{"formula": "hexagonal Nb6FeBi2", "sg": "No. 189", "xc": "MACE-MPA-0 (machine-learned potential)", "elastic constant C44 [GPa]": 66.35, "ν_H": 0.362, "longitudinal sound speed in the polycrystalline material [km s⁻¹]": 4.803, "speed of sound (shear waves, polycrystal) [km s⁻¹]": 2.235, "Debye temperature from elastic constants [K]": 281.5}
{"formula": "triclinic C4H6Cl10Si4", "sg": "No. 2", "case": "under 8 GPa pressure", "xc": "r2SCAN+D3(BJ)", "lowest optical phonon frequency at Γ (imaginary shown as negative) [1/cm]": 90.01}
{"formula": "tetragonal SnSi2", "sg": "No. 139", "xc": "PET-OMat-S (machine-learned potential)", "relative total energy (C2/m phase taken as zero) [meV/atom]": 61.33}
{"formula": "monoclinic CuBSSe", "sg": "No. 9", "case": "+1.6% biaxial strain parallel to (100), zero out-of-plane strain", "xc": "DFT-LDA", "calculated bandgap [eV]": 1.36}
{"formula": "monoclinic Au2Al2GeO6", "sg": "No. 12", "xc": "DFT (r2SCAN)", "remark": "doubtful", "orientationally averaged effective hole mass (harmonic average) [mₑ]": 1.724}
{"formula": "orthorhombic Ta3Nb3W4Mo4", "sg": "No. 38", "case": "ordered, space group Amm2, 67% unlike pairs", "xc": "DFT (r2SCAN)", "cell volume per atom [Å³/atom]": 16.6}
{"formula": "orthorhombic WCoNi2Si5", "sg": "No. 44", "xc": "DFT-LDA", "remark": "doubtful: it includes the strain energy of another functional's geometry", "formation energy per atom [eV/atom]": -0.36}
{"formula": "orthorhombic InAl3PAs3", "sg": "No. 25", "case": "-2.4% [001] uniaxial strain", "xc": "MACE-MPA-0+D3(BJ) (machine-learned potential)", "elastic strain energy [meV/atom]": 2.092, "tension-positive uniaxial stress [GPa]": -1.154}
{"formula": "PbRuO3", "sg": "P21/m", "xc": "HSEsol", "calculated lowest direct bandgap [eV]": 1.303, "G_Hill [GPa]": 40.74, "modulus of elasticity (Hill average) [GPa]": 106.1, "ν_H": 0.302, "longitudinal sound speed in the polycrystalline material [km s⁻¹]": 3.962, "speed of sound (shear waves, polycrystal) [km s⁻¹]": 2.108}
{"formula": "rhombohedral VSTe", "sg": "No. 166", "xc": "hybrid DFT (HSE06)", "calculated bandgap [eV]": 0.00}
{"formula": "orthorhombic RuSb", "sg": "No. 62", "case": "ε_biax = +1.6% in the (010) plane", "xc": "DFT (r2SCAN)", "longest Sb bond length in the first coordination shell [Å]": 2.738, "out-of-plane strain normal to (010) [%]": -2.778}
{"formula": "tetragonal TiPt2Al5", "sg": "No. 139", "case": "+1.2% [100] uniaxial strain", "xc": "DFT (r2SCAN)", "density of states N(E) averaged over approximately E_F ± 0.2 eV [states/eV per atom]": 0.285, "elastic strain energy [meV/atom]": 1.214, "tension-positive uniaxial stress [GPa]": 2.143}
{"formula": "trigonal In4Ga2Se5S", "sg": "No. 156", "case": "under 4 GPa pressure", "xc": "MS-B86bl", "orientationally averaged effective hole mass (harmonic average) [mₑ]": 0.215}
{"formula": "tetragonal AuAg4", "sg": "No. 87", "xc": "DFT (r2SCAN)", "cell volume per atom [Å³/atom]": 17.3}
{"formula": "tetragonal MnFe2Al", "sg": "No. 123", "xc": "DFT-LDA", "bulk modulus [GPa]": 202}
{"formula": "tetragonal Cd4Sb2S", "sg": "No. 139", "case": "using the Ca4Sb2S cell parameters", "xc": "DFT (r2SCAN)", "mean nearest-neighbour distance [Å]": 2.774, "⟨d⟩ from the Cd site to its 2 NNs [Å]": 2.777}
{"formula": "RbLiPtF6", "sg": "P-31m", "xc": "HSEsol+SOC", "remark": "doubtful: it includes the strain energy of another functional's geometry", "total-energy difference E − E(ordered P312) [meV/atom]": 739.8}
{"formula": "pyrite-type zinc dioxide", "xc": "hybrid DFT (HSE06)", "calculated lowest direct bandgap [eV]": 4.579}
{"formula": "trigonal VWMoSe6", "sg": "No. 156", "case": "using the NbWMoSe6 cell parameters", "xc": "DFT (PBEsol)", "magnetic moment [Bohr magnetons per atom]": 0.09}
{"formula": "tetragonal NiTaF6", "sg": "No. 123", "case": "ordered, space group P4/mmm, 33% unlike pairs", "xc": "DFT (r2SCAN)", "remark": "doubtful: the reference from which the result counts may be unsound", "total-energy difference E − E(ordered Fm-3m) [meV/atom]": 216.0}
{"formula": "monoclinic ZnBi2O4", "sg": "No. 12", "xc": "PBEsol+D3(BJ)", "remark": "doubtful", "orientationally averaged effective hole mass (harmonic average) [mₑ]": 1.504}
{"formula": "CaFeN3", "sg": "Cmcm", "xc": "DFT (PBEsol)", "cell volume per atom [Å³/atom]": 12.1}
{"formula": "magnesium metagermanate ilmenite", "case": "+1% [0001] uniaxial strain", "xc": "hybrid DFT (HSE06)", "electron effective mass m* [mₑ]": 0.35}
{"formula": "rhombohedral PbFe2ZrO6", "sg": "No. 155", "xc": "DFT (r2SCAN)", "largest atomic spin magnetic moment [μ_B]": 3.878}
{"formula": "cubic HfPd3", "sg": "No. 221", "xc": "TM", "formation energy per atom [eV/atom]": -0.85, "lab value": "HfPd3 (P63/mmc): formation enthalpy -354 kJ/mol, or -0.9172 eV/atom (powder, direct synthesis calorimetry)"}
{"formula": "tetragonal Fe7InN2", "sg": "No. 123", "xc": "DFT (PBEsol)", "magnetic moment [Bohr magnetons per atom]": 1.21}
{"formula": "orthorhombic TiNbMo5", "sg": "No. 42", "xc": "MACE-MPA-0 (machine-learned potential)", "remark": "without LO-TO splitting", "highest optical phonon frequency at Γ [1/cm]": 232}
{"formula": "tetragonal CsAuBr3 perovskite", "case": "ε_biax = -1.6% in the (001) plane", "xc": "DFT (PBEsol)", "calculated lowest direct bandgap [eV]": 0.260, "lab value": "unstrained CsAuBr3 (I4/mmm): band gap 1.6 eV"}
{"formula": "orthorhombic K3AgH4", "sg": "No. 44", "xc": "PET-OMat-S (machine-learned potential)", "lowest optical phonon frequency at Γ (imaginary shown as negative) [1/cm]": -247.8}
{"formula": "tetragonal Ca3CuN2O", "sg": "No. 123", "case": "+2% [001] uniaxial strain", "xc": "DFT (r2SCAN)", "lattice constant a [Å]": 3.476, "c [Å]": 8.701, "ρ_calc [g cm⁻³]": 3.597, "mean nearest-neighbour distance [Å]": 2.146, "shortest Ca–neighbor distance in the first coordination shell [Å]": 2.380, "longest Ca bond length in the first coordination shell [Å]": 2.542}
{"formula": "tetragonal WPd3Cu2", "sg": "No. 123", "case": "ε_biax = +2% in the (001) plane", "xc": "HSE03", "calculated bandgap [eV]": 0.00}
{"formula": "cubic Ra2LaOsO6", "sg": "No. 225", "case": "+3% biaxial strain parallel to (001), zero out-of-plane strain", "xc": "DFT (r2SCAN)", "largest atomic spin magnetic moment [μ_B]": 2.162, "optical transition energy (median) [eV]": 7.114, "elastic strain energy [meV/atom]": 26.71, "average of the two in-plane principal stresses (tension taken as positive) [GPa]": 8.327}